Q: What does MS2 give for YTiB4 (space group No. 47) (1/1 superlattice)?
A: The density of states within about 0.4 eV of the Fermi level is 0.227 states/eV per atom.

Q: What does HSE06 give for YTeF (space group No. 187)?
A: The calculated smallest direct gap is 1.443 eV.

Task: estimate the PBEsol result for WAg2Cu (space group No. 139).
Answer: lowest optical phonon at the zone centre (negative if imaginary) 120.5 cm⁻¹

Task: estimate the vdW-DF3-opt1 result for TaVSi2Sb2 (space group No. 99).
Answer: density of states within about 0.2 eV of the Fermi level 0.255 states/eV per atom

Task: estimate the PBEsol result for BaZn3Ga (space group No. 107).
Answer: resistivity times mean free path, ρλ (in the basal plane) 12.80 10⁻¹⁶ Ω m², resistivity times mean free path, ρλ (along c) 15.81 10⁻¹⁶ Ω m², Poisson's ratio (Hill average) 0.313, longitudinal speed of sound in a polycrystal 3.620 km/s, transverse speed of sound in a polycrystal 1.889 km/s and elastic Debye temperature 227.5 K

In experiments on PtCu (R-3m), the Debye temperature is 314 K (from the low-temperature heat capacity, on a sample with 50.44 at.% Pt).
Q: What does PBEsol give for PtCu (space group P4/nmm)?
A: The elastic Debye temperature is 303.3 K.

Q: What does PBEsol give for ZrNbW4 (space group F-43m)?
A: The Drude plasma energy (mean over directions) is 4.811 eV, the resistivity times mean free path, ρλ (mean over directions) is 12.87 10⁻¹⁶ Ω m², the Poisson's ratio (Hill average) is 0.329, the longitudinal speed of sound in a polycrystal is 5.067 km/s, the transverse speed of sound in a polycrystal is 2.561 km/s and the elastic Debye temperature is 328.4 K.

Task: estimate the r2SCAN result for CaAl2S4 (space group No. 97).
Answer: hole mass (harmonic mean over directions) 1.152 m_e

Task: estimate the MN15-L result for Ba3HfZr2O9 (space group P-3m1) (+3.38% shear strain between [0001] and [11-20]).
Answer: calculated band gap 3.95 eV

Q: What does PBEsol give for ScNaF4 (space group No. 123)?
A: The shear modulus (Hill average) is 42.95 GPa, the Young's modulus (Hill average) is 110.1 GPa, the elastic constant C11 is 183.7 GPa, the elastic constant C12 is 94.36 GPa and the elastic constant C13 is 28.95 GPa.

Task: estimate the AM05+SOC result for ordered PtS1.5Te0.5 (space group No. 156).
Answer: density of states within about 0.2 eV of the Fermi level 0.207 states/eV per atom

As measured, unstrained MoAs2 (C2) has a volume of 16.77 Å³/atom (diffraction).
Q: What does PBEsol give for MoAs2 (space group C2/m) (-1.6% biaxial strain in the (001) plane)?
A: The volume is 16.2 Å³/atom.

Q: What does PBEsol give for YMn2Ge2 (space group I4/mmm) (remark: without LO-TO splitting)?
A: The highest zone-center phonon is 302 cm-1.

Task: estimate the PET-MAD-S 1.6 (machine-learned potential) result for NaScGeBr3Cl3 (space group No. 1).
Answer: shear modulus (Hill average) 8.48 GPa, Young's modulus (Hill average) 22.27 GPa, Poisson's ratio (Hill average) 0.314, longitudinal speed of sound in a polycrystal 3.122 km/s, transverse speed of sound in a polycrystal 1.627 km/s and elastic Debye temperature 178.4 K

Q: What does HSE06 give for AlBAs2 (space group No. 115) (-1.5% (001) biaxial strain)?
A: The strain normal to the (001) plane is 0.956 %.

Task: estimate the BEEF-vdW result for cooperite (PtS) (uniaxial strain ∥ [100]: -1%).
Answer: lowest optical phonon at the zone centre (negative if imaginary) 100.5 cm⁻¹

Task: estimate the HSE06 result for Cu2In (space group No. 63).
Answer: lowest optical phonon at the zone centre (negative if imaginary) 76.26 cm⁻¹

Task: estimate the r2SCAN result for ordered Mg0.75Hg0.25S (space group No. 215).
Answer: lowest optical phonon at the zone centre (negative if imaginary) 56.10 cm⁻¹, mean electronic relative permittivity 4.621, long-wavelength refractive index (mean over directions) 2.150 and birefringence (extraordinary less ordinary index) 0.000

In experiments on unstrained InSb (F-43m), the volume is 33.85 Å³/atom (diffraction).
Q: What does PET-OMat-S (machine-learned potential) give for InSb-IV (space group No. 63) (uniaxial strain ∥ [100]: +1.2%)?
A: The volume is 29.8 Å³/atom.

When GeO2 (P42/mnm) is measured, the volume is 9.26 Å³/atom (diffraction).
Q: What does PBEsol give for GeO2 (space group No. 46)?
A: The volume is 19.2 Å³/atom.

Task: estimate the r2SCAN+SOC result for Sc2AlSi2 (space group No. 71).
Answer: volume 17.5 Å³/atom

Q: What does PBEsol give for Li3IrO4 (space group No. 65) (remark: not the ground state)?
A: The density of states within about 0.2 eV of the Fermi level is 0.217 states/eV per atom, the shear modulus (Hill average) is 51.55 GPa, the Young's modulus (Hill average) is 131.7 GPa, the largest spin moment on one atom is 0.792 μB, the Poisson's ratio (Hill average) is 0.277 and the longitudinal speed of sound in a polycrystal is 5.101 km/s.

Task: estimate the PBEsol result for Au2AgZn (space group No. 123) (at 6 gigapascals).
Answer: density of states within about 0.2 eV of the Fermi level 0.261 states/eV per atom and mean Fermi velocity 10.91 10⁵ m/s

Q: What does HSE06+D3 give for Mn2F3I (space group No. 8) (remark: not the ground state)?
A: The lowest optical phonon at the zone centre (negative if imaginary) is -47.81 cm⁻¹.

Task: estimate the optB88-vdW result for YAu2Ge2 (space group No. 139).
Answer: lowest optical phonon at the zone centre (negative if imaginary) -37.37 cm⁻¹

Task: estimate the HSE06 result for Sc2MoAl5 (space group No. 107) (lattice fixed to that of Sc2MoGa5).
Answer: calculated band gap 0.00 eV

Q: What does r2SCAN give for TaV3Ga4 (space group Cm)?
A: The volume is 14.5 Å³/atom.

Task: estimate the TPSSh result for Li2Ta3Nb3O16 (space group No. 5) (remark: doubtful: it includes the strain energy of another functional's geometry).
Answer: energy of mixing from LiTa3O8 and LiNb3O8 in the C2/c structure 0.634 meV/atom

Task: estimate the r2SCAN result for full-Heusler MnCo2Ge.
Answer: lowest optical phonon at the zone centre (negative if imaginary) 222.7 cm⁻¹

Task: estimate the AM05 result for Cd4SnS5 (space group I4/mmm) (at 0.5 GPa).
Answer: volume 20.5 Å³/atom

Q: What does rVV10 give for Sn2PtS2Se4 (space group P3m1)?
A: The lowest optical phonon at the zone centre (negative if imaginary) is 22.74 cm⁻¹.

Q: What does r2SCAN-L give for Ba2ScFeO6 (space group No. 225) (remark: not the ground state)?
A: The volume is 12.8 Å³/atom.